Crystal; Symmetry; Case; Theory; Remark; Result; experiment
rhombohedral lanthanum yttrium aluminum oxide LaYAl2O6; R32; -2% [0001] uniaxial strain; PET-MAD-S 1.6 (machine-learned potential); -; "strain-induced change in total energy 4.877 meV/atom; uniaxial stress (+ tensile, − compressive) -7.468 GPa"; -
cubic potassium aluminum zirconium oxide KAlZr2O6; Fm-3m; -; DFT (r2SCAN); -; "electronic DOS in a window of about ±0.2 eV centered on the Fermi energy 0.437 states/eV per atom; E − E(Amm2) 640.9 meV/atom"; -
YGa2; P6/mmm; +3% uniaxial strain along [0001]; LAK; -; atomic volume 22 Å3/atom; unstrained YGa2 (P6/mmm): volume = 21.10 Å³/atom (diffraction)
orthorhombic CuSbS2; Pnma; -0.5% [001] uniaxial strain; DFT (PBEsol); -; "strain-induced change in total energy 0.131 meV/atom; uniaxial stress (+ tensile, − compressive) -0.363 GPa"; -
tetragonal AuPS4; I-4; -; DFT (r2SCAN); -; atomic volume 23 Å3/atom; AuPS4 (P-1): volume = 26.50 Å³/atom (diffraction)
trigonal ordered In0.5Ga0.5P; P3m1; -1.6% [0001] uniaxial strain; GFN1-xTB (tight binding); -; "strain-induced change in total energy 2.428 meV/atom; uniaxial stress (+ tensile, − compressive) -2.043 GPa"; -
orthorhombic Li-Sc-Ta compound Li2ScTa; Pmm2; -0.75% [100] uniaxial strain; DFT (PBE); -; average vF 3.396 10⁵ m/s; -
modified-fluorite RuO2; -; -; MACE-MPA-0 (machine-learned potential); -; atomic volume 10 Å3/atom; RuO2 (P42/mnm): volume = 10.46 Å³/atom (diffraction)
rhombohedral ruthenium nitride Ru2N; R-3m; -; LAK; -; calculated bandgap energy 0.0 eV; -
monoclinic niobium titanium oxide NbTi5O12; C2/m; (001) biaxial strain, ε = -1.6%; DFT (PBE); doubtful: the average over energy may be far from the value at the Fermi level itself, and can even change the other way; electronic DOS in a window of about ±0.4 eV centered on the Fermi energy 0.276 states/eV per atom; -
MoWCrN3; P3m1; -; DFT-LDA; doubtful: it includes the strain energy of another functional's geometry; ΔHf -0.7 eV atom⁻¹; -
rhombohedral tantalum niobium molybdenum phosphide TaNbMoP3; R3; (10-10) biaxial strain, ε = -0.8%; DFT (PBEsol); -; "electronic DOS in a window of about ±0.2 eV centered on the Fermi energy 0.409 states/eV per atom; strain-induced change in total energy 2.605 meV/atom; half-trace of the in-plane stress tensor (compression negative) -3.304 GPa"; -
MoSSe; P-6m2; +3% biaxial strain in the (0001) plane, other dimensions held; PBE+D3(BJ); -; "strain-induced change in total energy 24.20 meV/atom; half-trace of the in-plane stress tensor (compression negative) 6.798 GPa"; -
tetragonal Mo-Fe-Ni compound MoFeNi2; P4/mmm; -; DFT (PBE); -; atomic volume 12 Å3/atom; -
Mg5ZnO6; C2/m; -; HSE06@PBE; -; calculated bandgap energy 5.5 eV; -
trigonal TaSi3C4; P3m1; +3% [11-20] uniaxial strain; DFT (r2SCAN); -; "electronic DOS in a window of about ±0.4 eV centered on the Fermi energy 0.130 states/eV per atom; strain-induced change in total energy 12.09 meV/atom; uniaxial stress (+ tensile, − compressive) 11.37 GPa"; -